Simulation summary

Au3PS4 (space group Pmn2_1, No. 31)
functional: DFT-PBEsol
orientationally averaged effective hole mass (harmonic average): 0.650 mₑ

Pb3C2Ge (space group Cmc2_1, No. 36), under 4 GPa pressure
functional: DFT-PBEsol
largest C–ligand distance in the first coordination shell: 2.323 Å
(V − V0)/V0: -5.347 %

hcp metallic silver, hcp (A3) input geometry
functional: PET-OMAD-S (machine-learned potential)
average volume per atom: 17 Å^3/atom
experimental value: volume = 17.81 Å³/atom (diffraction)

TiSiC2 (space group Cm), at 1.5 GPa
functional: DFT-r2SCAN
average volume per atom: 12 Å^3/atom